Calculated properties

Compound & Symmetry & System & Method & Remark & Result & experiment \\
\hline
Nb2HfN3 & I4/mmm & - & PBEsol & - & V/N 11 Å³/atom & - \\
cinnabar-phase CdTe & - & - & PBE & - & D_calc 6.240 g cm⁻³; mean distance to the closest neighbouring atom 2.883 Å; cell parameter a 4.600 Å; c 10.46 Å; minimum Cd–neighbor distance d_min 2.883 Å & CdTe (F-43m): density = 5.86 g/cm³ (300 K) \\
trigonal Te & - & -2% uniaxial strain along [1-100] & PBE+D3(BJ) & - & cell parameter a 4.251 Å; c 5.988 Å; D_calc 6.697 g cm⁻³; mean distance to the closest neighbouring atom 2.931 Å; smallest first-neighbour distance of tellurium 2.931 Å; longest Te bond length in the first coordination shell 2.936 Å & unstrained Te (hexagonal, P3121): a = 4.457, c = 5.927 Å; unstrained Te (hexagonal-rhombohedral, metallic, P3121): density = 6.24 g/cm³ \\
NbV3O8 & Cmmm & - & r2SCAN & doubtful: it includes the strain energy of another functional's geometry & formation energy from the elements -2.7 eV per atom & - \\
CdK6Cl8 & Fm-3m & - & PET-MAD-S 1.6 (machine-learned potential) & - & speed of sound (longitudinal, polycrystalline) 3.803 km s⁻¹; isotropic aggregate VS 2.142 km s⁻¹; Debye temperature derived from elastic moduli 223.1 K & - \\
NaH2N & P42/ncm & - & optB88-vdW & - & theoretical band gap 2.4 eV & - \\
MnTiBa2O6 & P4/mmm & on the lattice of Sr2TiMnO6 & PBEsol & - & mean distance to the closest neighbouring atom 2.061 Å; average distance from the Ba site to its 12 nearest neighbors 2.717 Å & - \\
cubic HgTe & F-43m & - & PBEsol & without LO-TO splitting & highest-frequency Γ mode without LO–TO splitting 109 cm^-1 & HgTe (zinc blende, F-43m): highest zone-centre phonon = 116 cm⁻¹ (film, 1.5 K, resonant Raman scattering) \\
InAgCu2 & F-43m & - & vdW-DF-C09 & - & mean density of states in a window of roughly ±0.2 eV centred on EF 0.260 states/eV per atom; mean carrier speed at the Fermi energy 13.07 10⁵ m/s; GH 20.22 GPa; E_Hill 57.71 GPa; elastic tensor component C11 134.1 GPa; elastic tensor component C12 130.3 GPa & - \\
In2Fe3 & R-3m & - & PBE & - & magnetic moment per atom 1.3 μB per atom & - \\
CrBr2 & C2/m & at 3 GPa & PBEsol0 & not the ground state & magnetic moment per atom 1.3 μB per atom & - \\
Sn2Cu5Ag & Pm & -1% biaxial strain in the (010) plane & PBEsol & - & longest Ag bond length in the first coordination shell 2.875 Å; εzz (z normal to the (010) plane) 1.198 % & - \\